Simulation summary

Task: estimate the DFT (r2SCAN) result for IrSi (space group P2₁3, cubic).
Answer: volume 13.2 Å³/atom
In experiments on IrSi (Pnma), the volume is 13.99 Å³/atom (diffraction).